DFT results

## ZnAl$_{2}$Se$_{4}$ (zinc aluminum selenide) (space group P$\bar{4}$2m, No. 111)
HISS results
theoretical direct band gap: 3.618 eV
observed: ZnAl2Se4 (I-4): band gap = 3.52 eV (13 K, optical energy gap)

## delafossite AgAlO2 (space group R-3m)
HSE12 results
theoretical direct band gap: 4.584 eV

## SrHfO$_{3}$ (strontium hafnate) (space group R$\bar{3}$, No. 148)
HSE06 hybrid DFT results
theoretical direct band gap: 6.249 eV
observed: SrHfO3 (Pnma): band gap = 6.1 eV (film, spectroscopic ellipsometry)

## hexagonal zinc telluride (space group P6$_{3}$mc, No. 186), +1.2% biaxial strain in the (10-10) plane
DD-r2SCANH results
theoretical direct band gap: 2.407 eV
observed: ZnTe (P63mc): band gap = 2.3 eV (nanostructure, micro-photoluminescence of single nanowires at room temperature)